Compound & Symmetry & System & Functional & Remark & Result & lab value \\
\hline
rhombohedral ZnS & #160 & under +3% shear between [11$\bar{2}$0] and [0001] & DFT (PBE) & - & directional harmonic mean hole mass ⟨1/m$_{h}$*⟩⁻¹ 0.428 m₀; E$_{strain}$ 1.603 meV/atom; shear stress component 0.846 GPa & unstrained ZnS (phase not stated): hole mass 0.58 m_e \\
BiAlS3 & R3c & - & DFT (PBEsol) & without LO-TO splitting & highest phonon wavenumber at q = 0 (without LO–TO splitting) 345 1/cm & - \\
ZnSnO3 & R-3 & on the lattice of ZnGeO3 & DFT (PBE) & - & average electron effective mass 0.24 m₀ & - \\
trigonal Ag$_{2}$W$_{3}$O$_{9}$ & #164 & - & DFT (PBEsol) & - & N(E) within ~0.4 eV of E$_{F}$ 0.179 states/eV per atom & - \\
monoclinic VCo$_{2}$PdSi$_{2}$ & #11 & - & DFT (PBEsol) & - & N(E) within ~0.4 eV of E$_{F}$ 0.825 states/eV per atom & - \\
orthorhombic GeSi$_{7}$ & #38 & - & Tersoff (force field) & - & cell volume per atom 20.3 Å³ per atom & - \\
rhombohedral YSc$_{2}$Ga$_{2}$N$_{5}$ & #160 & - & DFT (LDA) & doubtful: it includes the strain energy of another functional's geometry & E$_{f}$ -1.45 eV per atom & - \\
KLaSn2O6 & P4/mmm & - & DFT (r2SCAN) & - & elastic stiffness constant C$_{33}$ 319.0 GPa; elastic stiffness constant C$_{44}$ 86.16 GPa; Voigt-Reuss-Hill Poisson ratio ν$_{VRH}$ 0.261; longitudinal wave velocity of the polycrystalline aggregate 6.818 km/s; polycrystalline transverse sound velocity 3.878 km/s; elastic Debye temperature θ$_{D}$ 540.6 K & - \\
monoclinic Ir$_{2}$PdNiSi$_{4}$ & #6 & under +3% shear between [100] and [010] & DFT (PBE) & - & N(E) within ~0.2 eV of E$_{F}$ 0.262 states/eV per atom; E$_{strain}$ 3.385 meV/atom; shear stress component 2.529 GPa & - \\
ZnCdCu2F8 & Cmme & - & SevenNet-0 (machine-learned potential) & - & largest normal-mode wavenumber at the simulation cell's Brillouin-zone center 469.7 1/cm; ΔE vs. I422 order -1.955 meV/atom & - \\
trigonal Tl$_{2}$MoO$_{6}$ & #162 & - & DFT (r2SCAN) & - & calculated bandgap 1.35 eV & - \\
Sb2S2Te & I4/mmm & - & PET-OMat-S (machine-learned potential) & - & cell volume per atom 25.9 Å³ per atom & - \\
rhombohedral Ga$_{6}$AlP$_{3}$As$_{4}$ & #160 & [11$\bar{2}$0] axis strained by +3%, remaining dimensions unchanged & DFT (r2SCAN) & - & average electron effective mass 0.19 m₀ & - \\
monoclinic Sr$_{3}$Si$_{2}$As$_{4}$ & #15 & - & LAK & - & average electron effective mass 0.46 m₀ & - \\
monoclinic HfPtS$_{4}$ & #10 & +2% biaxial strain parallel to (100) & PBE0@PBE & - & calculated smallest direct gap 2.448 eV & - \\
cubic NiAg & #221 & - & DFT (PBE) & - & mean Fermi velocity ⟨v$_{F}$⟩ 2.151 10⁵ m/s; largest atomic spin magnetic moment 0.257 μB; ΔE relative to Cmmm -15.81 meV/atom & - \\
trigonal PbAl$_{2}$HfO$_{6}$ & #164 & - & WC & doubtful: it includes the strain energy of another functional's geometry & E$_{f}$ -2.59 eV per atom & - \\
D019 Ti$_{3}$Ga & #194 & +1.5% biaxial strain parallel to (0001) & DFT (PBEsol) & - & length of lattice vector a 5.704 Å; c lattice constant 4.552 Å; calculated density 5.522 g/cm^3; nearest-neighbor distance averaged over all atoms 2.790 Å; shortest Ga–neighbor distance in the first coordination shell 2.790 Å; longest Ga bond length in the first coordination shell 2.852 Å & unstrained Ti3Ga (α2, D0_19, P63/mmc): a = 5.75, c = 4.636 Å \\
trigonal In$_{5}$AlP$_{2}$Sb$_{4}$ & #156 & - & PET-OMAD-S (machine-learned potential) & - & lowest zone-centre optic mode frequency (negative when imaginary) 23.52 1/cm & - \\
CaCu5-type YCu$_{5}$ & - & -1.5% biaxial strain parallel to (0001) & DFT (r2SCAN) & doubtful: the average over energy may be far from the value at the Fermi level itself, and can even change the other way & N(E) within ~0.2 eV of E$_{F}$ 0.496 states/eV per atom & - \\
tetragonal MoN & #139 & - & optB88-vdW & - & cell volume per atom 11.8 Å³ per atom & MoN (P63mc): volume 10.01 Å³/atom (diffraction) \\
monoclinic MgSiO$_{3}$ & #12 & -1.5% biaxial strain parallel to (100) & DFT (LDA) & - & cell volume per atom 9.6 Å³ per atom & unstrained MgSiO3 (Pbca): volume 10.43 Å³/atom (diffraction) \\
rhombohedral MgAl & #166 & under uniaxial strain of +1.5% in the [1$\bar{1}$00] direction & PBE+D3(BJ) & - & N(E) within ~0.2 eV of E$_{F}$ 0.410 states/eV per atom; mean Fermi velocity ⟨v$_{F}$⟩ 11.79 10⁵ m/s & - \\
monoclinic GaAl$_{3}$B$_{2}$N$_{6}$ & #8 & - & rev-vdW-DF2 & - & average electron effective mass 0.42 m₀ & - \\
orthorhombic ZrW$_{3}$Si$_{4}$ & #36 & lattice fixed to that of ZrTi$_{3}$Si$_{4}$ & DFT (r2SCAN) & - & calculated bandgap 0.00 eV & - \\
CeMg & Pm-3m & +2.4% uniaxial strain along [001] & DFT (PBE) & - & cell volume per atom 29.8 Å³ per atom & unstrained CeMg (Pm-3m): volume 29.61 Å³/atom (diffraction) \\
orthorhombic PtGe & - & under +2.4% shear between [001] and [100] & DFT (PBE) & - & nearest-neighbor distance averaged over all atoms 2.511 Å; shortest Pt–neighbor distance in the first coordination shell 2.488 Å; longest Pt bond length in the first coordination shell 3.038 Å & - \\
SnPtS2Te2 & P2/m & +1.5% biaxial strain in the (001) plane & DFT (PBEsol) & doubtful & length of lattice vector a 5.699 Å & - \\
rhombohedral InAl$_{3}$O$_{6}$ & #148 & - & DFT (r2SCAN) & - & elastic stiffness constant C$_{13}$ 74.89 GPa; elastic stiffness constant C$_{33}$ 328.5 GPa; elastic stiffness constant C$_{44}$ 79.12 GPa; Voigt-Reuss-Hill Poisson ratio ν$_{VRH}$ 0.253; longitudinal wave velocity of the polycrystalline aggregate 8.490 km/s; polycrystalline transverse sound velocity 4.881 km/s & - \\
hexagonal ErNdNiP$_{2}$ & #186 & - & DFT (PBE) & - & cell volume per atom 19.8 Å³ per atom & - \\
rhombohedral In$_{2}$Ga$_{3}$As$_{5}$ & #160 & -2% biaxial strain parallel to (0001) & PET-OMat-S (machine-learned potential) & - & cell volume per atom 25.4 Å³ per atom & - \\
vacancy-ordered double perovskite Rb2TiCl6 & Fm-3m & - & PET-OMat-S (machine-learned potential) & - & E$_{f}$ -2.00 eV per atom & formation enthalpy -1767 kJ/mol \\